First-principles data

Within PBE+D3(BJ), a 2D sheet of FeS (space group #129) (N = 5 layers) (remark: doubtful) is found to have a work function Φ of 4.8 eV. Within DFT (PBEsol), the (001) surface of TiB (space group Pnma) (6.8 Å film) is found to have a D(E) averaged from about 0.2 eV below to about 0.2 eV above E_F of 0.804 states/eV per atom. MgMn6Sn3Ge3 (space group #187) was studied in r²SCAN+rVV10, where its net spin moment equals 1.2 μB/atom. Within PBE+D3(BJ), HfTeS2 (space group #11) is found to have a mean layer spacing of 9.375 Å. The (001) face of galena (PbS) (d_slab = 17.7 Å) was studied in revPBE (remark: doubtful: it includes the strain energy of another functional's geometry), where its surface formation energy equals 0.1 J/m2. SnPbS2 (space group #123) was studied in PET-OMat-S (machine-learned potential), where its atomic volume equals 26 A^3/atom. Within DFT (PBE), Ga2NAs (space group Cm) is found to have a D(E) averaged from about 0.4 eV below to about 0.4 eV above E_F of 0.064 states/eV per atom. Cd substituting for Al (Cd_Al) (site 1 of 2) in InGaAl2P4 (space group #160) (1 out of 8) was studied in DFT (PBEsol), where its lattice constant a equals 3.936 Å, its unit-cell edge length c equals 38.93 Å, its ⟨d_NN⟩ (dopant site, 4-fold coordination) equals 2.490 Å and its volume change per atom equals 1.019 %. A 2D sheet of W2MoS3Se3 (space group #8) (N = 2 layers) was studied in GLLB-SC, where its calculated smallest direct gap equals 2.026 eV. Within DFT (PBEsol), the (110) surface of LaSO (space group Cmce) (13.4 Å film) is found to have an electron affinity (EA) of 1.8 eV. The (100) face of YFeNiSi2 (space group #119) (d_slab = 7.7 Å) was studied in RPBE (remark: doubtful), where its work function Φ equals 3.8 eV. The (100) face of In3NPAs (space group #44) (d_slab = 8.0 Å) was studied in DFT (PBEsol), where its work function Φ equals 4.8 eV. Within DFT (LDA), the (110) face of InZrCN (space group #123) (d_slab = 7.0 Å) is found to have a D(E) averaged from about 0.2 eV below to about 0.2 eV above E_F of 0.290 states/eV per atom. In experiments on Pt (Fm-3m), the volume is 15.09 Å³/atom (diffraction). Pt (space group Fm-3m) was studied in LAK, where its atomic volume equals 16 A^3/atom. Within PET-MAD-S 1.6+D3(BJ) (machine-learned potential), ScSb3Se2Te4 (space group #6) (remark: without LO-TO splitting) is found to have a top zone-centre optical mode of 230 cm-1. Within DFT (PBE), Sr2LaTaAs4 (space group C2/m) is found to have a formation energy per atom of -1.0 eV per atom.